Computed values

According to GGA-PBE, rhombohedral ScAlO3 (scandium aluminate) (R3, No. 146) (R3 ordered phase, 62% dissimilar pairs) has a mean electron mass of 3.44 m_e.
According to GGA-PBE, tetragonal CoNiP2 (P4/mmm, No. 123) has a density of states within about 0.2 eV of the Fermi level of 0.629 states/eV per atom and a mean Fermi velocity of 3.943 10⁵ m/s.
At the GGA-PBE level, NiAs-type MoN (P63/mmc) (+1.5% biaxial strain in the (0001) plane) shows a volume of 10 Å³/atom. When unstrained MoN (P63mc) is measured, the volume is 10.01 Å³/atom (diffraction).
At the HSE level, hexagonal GaIn5N6 (P-6m2, No. 187) shows a calculated band gap of 0.7 eV.
At the GGA-PBEsol level, monoclinic CaZrCo4Si4 (C2/m, No. 12) (uniaxially strained by -2.25% along [010], zero transverse strain) shows a mean distance to the nearest neighbour of 2.341 Å, a shortest distance from Zr to its first shell of neighbours of 2.867 Å and a longest distance from Zr to its first shell of neighbours of 3.069 Å.
According to PET-OMat-S (machine-learned potential), orthorhombic ZnInAlO4 (Imma, No. 74) (-1.5% strain applied along the [010] axis) has a volume of 11 Å³/atom.
According to PET-OMat-S (machine-learned potential), tetragonal TiCoNiAl (P4mm, No. 99) has a lowest optical phonon at the zone centre (negative if imaginary) of 157.3 cm⁻¹.
At the GW (G₀W₀@PBE) level, orthorhombic silicon diselenide shows a calculated smallest direct gap of 3.420 eV.
At the GGA-PBEsol level, cubic PrO2 (at 8 GPa) shows a lowest optical phonon at the zone centre (negative if imaginary) of 321.2 cm⁻¹.
At the GGA-PBE level, tetragonal CaVS3 (P4mm, No. 99) shows a volume of 23 Å³/atom.
According to DFT-LDA, double perovskite Ba2ScNbO6 (Fm-3m, No. 225) has a calculated band gap of 2.6 eV.
According to PET-OMAD-S (machine-learned potential), cubic ordered Ge0.5Sn2.5N4 (F-43m, No. 216) has a Vickers hardness (empirical estimate) of 16.21 GPa, a longitudinal speed of sound in a polycrystal of 6.655 km/s, a transverse speed of sound in a polycrystal of 3.833 km/s and an elastic Debye temperature of 544.1 K.
According to PET-OMat-S (machine-learned potential), orthorhombic Ba3ZrTi2O9 (Cmm2, No. 35) has a volume of 14 Å³/atom.
At the PET-OMat-S (machine-learned potential) level, hexagonal VNbN2 (P-6m2, No. 187) (+2% (11-20) biaxial strain) shows a volume of 10 Å³/atom.
At the SevenNet-l3i5 (machine-learned potential) level, trigonal WTaAl10 (P312, No. 149) shows a lowest optical phonon at the zone centre (negative if imaginary) of 75.20 cm⁻¹.
According to DFT-LDA, trigonal Ga2AlN3 (P-3m1, No. 164) (at 8 GPa) (remark: doubtful) has a hole mass (harmonic mean over directions) of 0.730 m_e.